Calculated properties

Ba2SrPd(010) slab [Immm], slab thickness = 9.1 Å
functional: r2SCAN meta-GGA
average DOS within approximately ±0.2 eV of the Fermi level: 1.070 states/eV per atom

BeZn4S5 [I-4m2]
functional: PET-OMAD-S (machine-learned potential)
remark: without LO-TO splitting
highest Γ-point phonon frequency: 563 cm-1

Cd3Zn4O7 [Cm], neutral Cd on the Zn site (site 1 of 4), 28 atoms per supercell, pure elements as reference
functional: r²SCAN+rVV10
formation enthalpy: 1.1 eV

Sc2IrNi3 [R-3m]
functional: HSE06 hybrid DFT
average DOS within approximately ±0.4 eV of the Fermi level: 0.591 states/eV per atom
G_VRH: 59.87 GPa
aggregate Young's modulus Y (VRH): 160.9 GPa
second-order elastic constant C11: 265.0 GPa
second-order elastic constant C12: 138.6 GPa
second-order elastic constant C13: 118.5 GPa

perovskite CaPbO3(100) slab, slab thickness = 11.8 Å
functional: DFT (PBEsol)
surface energy σ: 1.0 J/m2

Ti3Pt5 [P4/mmm], (110) surface, 11.7 Å film
functional: HSE06 hybrid DFT
work function Φ: 4.5 eV

Zr2TiCu [P4/mmm], (110) surface, 4.3 Å film
functional: r2SCAN meta-GGA
average DOS within approximately ±0.2 eV of the Fermi level: 0.961 states/eV per atom

Ba2CaS3 [P-3m1]
functional: PBEsol+D3(BJ)
theoretical maximum gap around the Fermi energy: 2.010 eV
theoretical energy gap between occupied and unoccupied states: 2.010 eV

YBO2Se [Cmc2_1]
functional: DD-r²SCANH
theoretical maximum gap around the Fermi energy: 4.176 eV
theoretical energy gap between occupied and unoccupied states: 4.176 eV
measured: band gap = 3.45 eV (optical)

HfTi2Ir2PdZnIn2 [Amm2]
functional: MS-PBEl
average DOS within approximately ±0.4 eV of the Fermi level: 0.504 states/eV per atom

NiCu4(110) slab [I4/m], slab thickness = 11.9 Å
functional: DFT-LDA
remark: doubtful: it includes the strain energy of another functional's geometry
surface energy σ: 2.2 J/m2

Ti2Sn3Se10 [P-1], Se-site Te (site 2 of 5), 1 in every 20 substituted
functional: rVV10
average DOS within approximately ±0.4 eV of the Fermi level: 0.401 states/eV per atom